Calculated properties

rhombohedral ordered Ga0.5Al1.5O3 (space group R3, #146)
functional: r2SCAN
remark: without LO-TO splitting
highest optical phonon frequency at Γ: 744 cm⁻¹

CdZnTe2 (space group P-4m2)
functional: PBE
V/N: 32.8 Å^3/atom

tetragonal Al2CuNi (space group P4/mmm, #123)
functional: PBEsol
wavenumber of the lowest-lying optical phonon at the Brillouin zone centre (negative if imaginary): 151.9 cm⁻¹

orthorhombic NiCoRuSi6 (space group Imm2, #44)
functional: PET-OMat-S (machine-learned potential)
wavenumber of the lowest-lying optical phonon at the Brillouin zone centre (negative if imaginary): 115.6 cm⁻¹

tetragonal Ni3Co4Mn (space group P-4m2, #115), uniaxial [001] strain of -2%
functional: PBE
V/N: 11.1 Å^3/atom

CoNiAl2 (space group P4/mmm)
functional: PET-OMAD-S (machine-learned potential)
V/N: 11.5 Å^3/atom

trigonal ordered In0.5Ga0.5P (space group P3m1, #156)
functional: LDA
V/N: 22.2 Å^3/atom

tetragonal Al3RhRu5Ti3 (space group P4mm, #99)
functional: PET-OMat-S (machine-learned potential)
bulk modulus B: 197 GPa

tetragonal Sr2AsF (space group P4/mmm, #123), -2% isotropic strain within the (001) plane
functional: PBEsol
remark: without LO-TO splitting
highest optical phonon frequency at Γ: 281 cm⁻¹

GaIn2Se3, isolated sheet, uniaxially strained by +1% along a shortest lattice vector
functional: PBEsol
electron affinity: 4.28 eV

BC2As (space group Pmm2), -1% biaxial strain in the (100) plane
functional: PBEsol
remark: without LO-TO splitting
highest optical phonon frequency at Γ: 1000 cm⁻¹

trigonal MoW3S2Se6 (space group P3m1, #156)
functional: PBE+D3(BJ)
V/N: 19.2 Å^3/atom

YZnTlC2 (space group P-4m2)
functional: PBE
V/N: 19.2 Å^3/atom

AgCo (space group P-6m2)
functional: PBEsol
average vF: 2.991 10⁵ m/s
largest local spin magnetic moment μ_spin: 1.763 μ_B

monoclinic V6O13 (space group C2/m, #12), -1.5% isotropic strain within the (001) plane
functional: PBE
V/N: 11.5 Å^3/atom
measured: unstrained V6O13 (C2/m): volume 11.49 Å³/atom (diffraction)

monoclinic Ga8TaTi4Sc (space group C2/m, #12)
functional: PET-MAD-S 1.6 (machine-learned potential)
bulk modulus B: 108 GPa

monoclinic ordered WS0.75Se1.25 (space group Cm, #8), -1.5% isotropic strain within the (100) plane
functional: PBE+D3(BJ)
distance from selenium to the furthest atom in its first coordination sphere: 2.529 angstrom
(100) out-of-plane strain: 0.556 %

rhombohedral Al2YLaO6 (space group R32, #155)
functional: r2SCAN
calculated min. direct gap: 5.206 eV

monoclinic Cu3AgAs4S4 (space group Pm, #6), -2% isotropic strain within the (001) plane
functional: PBEsol
distance from copper to the furthest atom in its first coordination sphere: 2.379 angstrom
(001) out-of-plane strain: 1.731 %

rhombohedral AlGaSc3N5 (space group R3m, #160)
functional: MACE-MPA-0 (machine-learned potential)
V/N: 10.5 Å^3/atom

cubic In3Mg (space group Pm-3m, #221)
functional: LDA
remark: without LO-TO splitting
highest optical phonon frequency at Γ: 168 cm⁻¹

YSc3Al2N6 (space group Cm), -1.5% uniaxial strain along [001]
functional: PET-MAD-S 1.6 (machine-learned potential)
V/N: 11.3 Å^3/atom

Sc2GaN3 (space group P3m1), on the lattice of In2GaN3
functional: HSEsol
calculated energy gap: 3.11 eV

tetragonal GeSb2Se4 (space group I-4m2, #119), at 4 gigapascals
functional: LDA
lattice parameter a: 5.510 angstrom
lattice parameter c: 10.80 angstrom
crystal density: 6.401 g/cm³
mean nearest-neighbour distance: 2.707 angstrom
distance from selenium to the closest atom in its first coordination shell: 2.641 angstrom
distance from selenium to the furthest atom in its first coordination sphere: 2.812 angstrom

monoclinic W2ZnMgO8 (space group P2, #3), +2.4% [001] uniaxial strain, lateral dimensions fixed
functional: PBE
average electron effective mass: 2.12 m0

YSc2In2N5 (space group Cmcm)
functional: SevenNet-l3i5 (machine-learned potential)
isotropic aggregate VS: 3.899 km/s
Debye temperature from elastic constants: 550.8 K

orthorhombic NiPdGeSi (space group Pmc21, #26)
functional: PBE
lattice parameter a: 3.448 angstrom
lattice parameter b: 6.064 angstrom
lattice parameter c: 5.518 angstrom
crystal density: 7.652 g/cm³
mean nearest-neighbour distance: 2.377 angstrom
distance from nickel to the closest atom in its first coordination shell: 2.358 angstrom

GaInN2 (space group R-3m), -3.6% biaxial strain in the (0001) plane, other dimensions held
functional: PBEsol
mean nearest-neighbour distance: 2.134 angstrom
distance from indium to the closest atom in its first coordination shell: 2.249 angstrom
distance from indium to the furthest atom in its first coordination sphere: 2.249 angstrom

monoclinic ordered AlP0.75As0.25 (space group Cm, #8)
functional: PBE
V/N: 21.5 Å^3/atom

monoclinic Al4Pt3 (space group C2/m, #12)
functional: LAK
remark: doubtful: it includes the strain energy of another functional's geometry
ΔHf: -0.76 eV/atom

triclinic VCo2Sr2F12 (space group P-1, #2)
functional: PBE+U
net magnetic moment μ: 0.29 μB per atom

tetragonal ZrAl2CaO6 (space group P4/mmm, #123)
functional: PBEsol
remark: without LO-TO splitting
highest optical phonon frequency at Γ: 841 cm⁻¹